Simulation summary

Mg at the Ti position in TiMo2Al8 [Cm, No. 8] (substitution level 1/5) was studied in r2SCAN, where its ΔE_sub equals 1.62 eV.
Neutral antisite Au on the Na sublattice in NaAu3ZrTe4 [P-43m, No. 215] (36 atoms per supercell, pure elements as reference) was studied in PBEsol, where its formation energy equals 1.84 eV.
Within PBEsol, Ta3Mo2 [I4/mmm, No. 139] is found to have a calculated band gap E_g of 0.00 eV.
Within r²SCAN+rVV10, Ni at the Mg position in pyrite-type MgO2 (substitution level 1/16) is found to have a net spin magnetization integrated over the cell of 2 μ_B and a largest atomic spin magnetic moment of 1.645 μ_B.
The (100) surface of TiNi5Cu2 [I4/mmm] (7.2 Å film) was studied in MACE-MPA-0 (machine-learned potential), where its surface energy equals 2.11 J/m².
B at the Ga position in InGa2Al3P6 [P1, No. 1] (substitution level 1/6) was studied in LDA (remark: doubtful: it includes the strain energy of another functional's geometry), where its ΔE_sub equals 1.02 eV.
Within HSE06, As at the Ge position in A15-type V3Ge (substitution level 1/8) is found to have a N(E) within ~0.4 eV of E_F of 0.834 states/eV per atom.
Ru at the Cu position in tetragonal spinel GeCu2O4 (substitution level 1/8) was studied in r2SCAN (remark: doubtful: the moment doesn't fit the electron count, so bands are partly filled on this k-mesh), where its net spin magnetization integrated over the cell equals 2.377 μ_B and its largest atomic spin magnetic moment equals 1.928 μ_B.
Within PBEsol, NbFe4Pt5 [P4/mmm, No. 123] is found to have a calculated band gap E_g of 0.00 eV.
Experimentally, TiRu (Pm-3m) has a volume of 14.42 Å³/atom (diffraction). B2 TiRu [Pm-3m, No. 221] was studied in r2SCAN, where its atomic volume equals 14.5 Å3/atom.
Within PBEsol, Ba2ScBiO6 [R-3, No. 148] is found to have an electron effective mass of 0.54 mₑ.
Within PET-OMat-S (machine-learned potential), a neutral Zr vacancy defect (14-fold site) in Zr3GaO [Cmcm, No. 63] (30 atoms per supercell, pure elements as reference) is found to have a formation energy of 2.17 eV.
Ru at the Rh position (site 2 of 5) in CrFeRh14 [P4/mmm, No. 123] (substitution level 1/28) was studied in r2SCAN, where its N(E) within ~0.4 eV of E_F equals 1.131 states/eV per atom, its spin polarisation in the vicinity of the Fermi level equals 9.45 %, its net spin magnetization integrated over the cell equals 10.86 μ_B and its largest atomic spin magnetic moment equals 3.426 μ_B.
Within PBEsol, Ba2MnN4 [Fmmm, No. 69] (remark: doubtful: two programs disagree under PBEsol) is found to have a N(E) within ~0.4 eV of E_F of 0.919 states/eV per atom, a spin polarisation in the vicinity of the Fermi level of 10.99 % and a largest atomic spin magnetic moment of 0.307 μ_B.
SrYGa4(100) [I-4m2, No. 119] (slab thickness = 8.4 Å) was studied in PBEsol, where its surface energy equals 1.07 J/m².
MgCd2Y3Au2Ag [Amm2, No. 38] was studied in LDA, where its N(E) within ~0.4 eV of E_F equals 0.700 states/eV per atom.
Al at the Ga position (next to 9 Mn) in Mn6Ga5 [P63/mmc, No. 194] (substitution level 1/20) was studied in PBEsol, where its a equals 8.074 Å, its unit-cell edge length c equals 4.974 Å, its doped-site bond distance d_avg, averaged over the 9 nearest neighbours equals 2.587 Å and its change in average atomic volume equals 0.003 %.
Pt2Ni3Al5 [P2/m, No. 10] was studied in r2SCAN, where its N(E) within ~0.2 eV of E_F equals 0.340 states/eV per atom.
Within r2SCAN, the (101) surface of Ta4VMo [P4/mmm] (12.1 Å film) is found to have a surface energy of 3.03 J/m².
Ca2MgIn6 [P-3m1, No. 164] was studied in PBEsol, where its heat of formation equals -0.31 eV/atom.
Within LDA, a neutral F interstitial in MgV2O2F6 [C2] (33-atom cell, from the pure elements) (remark: doubtful: it includes the strain energy of another functional's geometry) is found to have a formation energy of -3.72 eV.
Within rVV10, Bi substituting for Sn in VSnS2Se2 [P-3m1] (1 in 4) is found to have a N(E) within ~0.4 eV of E_F of 0.531 states/eV per atom, a spin polarisation in the vicinity of the Fermi level of 59.42 %, a net spin magnetization integrated over the cell of 3.91 μ_B and a largest atomic spin magnetic moment of 1.206 μ_B.
AgCu3(001) [Imma, No. 74] (slab thickness = 7.4 Å) was studied in HSE06 (remark: doubtful: it includes the strain energy of another functional's geometry), where its surface energy equals 0.95 J/m².
The (001) surface of SrAg2GeS4 [I222] (7.6 Å film) was studied in optB88-vdW (remark: doubtful: it includes the strain energy of another functional's geometry), where its surface energy equals 0.49 J/m².